DFT results

YScO$_{4}$ in #8 by DFT-LDA (remark: doubtful) => CBM effective mass 1.13 m_e
Sr$_{2}$Ca$_{2}$Bi$_{2}$S in #139, -3% uniaxial strain along [001] by DFT (PBEsol) (remark: without LO-TO splitting) => highest Γ-point phonon frequency 387 cm⁻¹
BaSrMgSb$_{2}$ in #36 by HSE06 hybrid DFT => ΔH$_{f}$ -1.12 eV/atom
Ba2LaTaO6 in R-3 by DFT-LDA => computed min. direct gap 3.712 eV
MgCdTe$_{2}$ in #115 by r2SCAN meta-GGA => theoretical density 4.721 g cm⁻³, mean nearest-neighbour distance 2.807 Å, cell parameter a 4.611 Å, lattice parameter c 6.482 Å, average distance from the Te site to its 4 nearest neighbors 2.818 Å
H$_{2}$HgNCl in #51, -0.5% uniaxial strain along [010] by DD-r²SCANH => computed min. direct gap 5.086 eV
CGe$_{3}$ in #115 by GFN1-xTB (tight binding) => atomic volume 18.3 Å³/atom
chalcopyrite AgInSe$_{2}$ in #122, -1.5% uniaxial strain along [110] by r²SCAN+D4 => computed bandgap 0.42 eV; vs experimental value: unstrained AgInSe2 (chalcopyrite, I-42d): band gap 1.22 eV (300 K, optical absorption)
Rb$_{2}$NaIrO$_{6}$ in #225 by r2SCAN meta-GGA => ΔH$_{f}$ -1.12 eV/atom
Ta2WNbC2 in Pm by HSE06 hybrid DFT => mean density of states in a window of roughly ±0.2 eV centred on E$_{F}$ 0.299 states/eV per atom
TiCo$_{3}$ in #166 by optB88-vdW => net magnetization 0.62 μ_B/atom
Ti$_{2}$Zn$_{2}$Sn in #65 by r2SCAN meta-GGA => theoretical density 6.940 g cm⁻³, mean nearest-neighbour distance 2.606 Å, cell parameter a 4.201 Å, lattice parameter b 13.03 Å, lattice parameter c 3.019 Å, average distance from the Ti site to its 13 nearest neighbors 2.919 Å
Ti$_{4}$CoCu$_{3}$ in #99 by DFT (PBEsol) => ΔH$_{f}$ -0.15 eV/atom
Nb$_{4}$W$_{3}$Al in #47 by WC => computed bandgap 0.00 eV
ZrSH$_{2}$ in #160 by r2SCAN meta-GGA => ΔH$_{f}$ -1.04 eV/atom
Nb2C in P-3m1, +0.8% biaxial strain in the (10-10) plane by HSE06 hybrid DFT => computed bandgap 0.00 eV; vs experimental value: unstrained NbC0.5 (alloy, orthorhombic): band gap 0 eV (a metal, no gap)
Mg$_{4}$MnSe$_{2}$Te$_{3}$ in #44 by DFT (PBEsol) (remark: not the ground state) => ΔH$_{f}$ -0.78 eV/atom
Cu$_{2}$Sn in #225 by WC => ΔH$_{f}$ 0.41 eV/atom
Co4Al3Ge in P4/mmm by HSE06 hybrid DFT (remark: doubtful) => lowest zone-center optical phonon frequency (negative if imaginary) 99.98 cm⁻¹
Cd$_{3}$Hg$_{5}$S$_{6}$Se$_{2}$ in #156 by r2SCAN meta-GGA (remark: without LO-TO splitting) => highest Γ-point phonon frequency 286 cm⁻¹
SnGeP$_{2}$ in #122 by PET-OMAD-S (machine-learned potential) (remark: without LO-TO splitting) => highest Γ-point phonon frequency 345 cm⁻¹
CuGeNO in #59 by r2SCAN meta-GGA => theoretical density 6.695 g cm⁻³, mean nearest-neighbour distance 1.962 Å, cell parameter a 2.946 Å, lattice parameter b 3.797 Å, lattice parameter c 7.369 Å, average distance from the Cu site to its 6 nearest neighbors 2.500 Å
CaMgAu$_{2}$Al in #119 by r2SCAN meta-GGA => cell parameter a 4.231 Å, lattice parameter c 11.82 Å, theoretical density 7.615 g cm⁻³, mean nearest-neighbour distance 2.771 Å
Mg$_{3}$Hg$_{2}$O$_{5}$ in #139 by TASK => mean density of states in a window of roughly ±0.2 eV centred on E$_{F}$ 0.075 states/eV per atom
Nb3Rh in Fm-3m by DFT-LDA => atomic volume 16.0 Å³/atom; vs experimental value: Nb3Rh (Pm-3n): volume 16.73 Å³/atom (diffraction)
LaPtAs in P-6m2 by MACE-MPA-0 (machine-learned potential) => lowest zone-center optical phonon frequency (negative if imaginary) 25.67 cm⁻¹
Nb$_{5}$W in #12 by rev-vdW-DF2 => mean density of states in a window of roughly ±0.2 eV centred on E$_{F}$ 1.245 states/eV per atom
Mg$_{2}$Ge$_{2}$As$_{3}$P in #5 by DFT (PBEsol) => atomic volume 23.9 Å³/atom
BeZn$_{3}$S$_{2}$Se$_{2}$ in #38 by r2SCAN meta-GGA => atomic volume 19.7 Å³/atom
ZrMoSe$_{4}$ in #187 by rVV10 => ΔH$_{f}$ -0.80 eV/atom
Lu$_{3}$ScTi$_{2}$Co$_{6}$ in #8 by PBEsol+DMFT => computed bandgap 0.00 eV
Sr2CuZn in R3m by r2SCAN meta-GGA => cell parameter a 4.355 Å, lattice parameter c 23.97 Å, theoretical density 3.849 g cm⁻³, mean nearest-neighbour distance 2.887 Å, shortest Zn–neighbor distance in the first coordination shell 2.514 Å, first-shell Zn bond distance (max.) 2.514 Å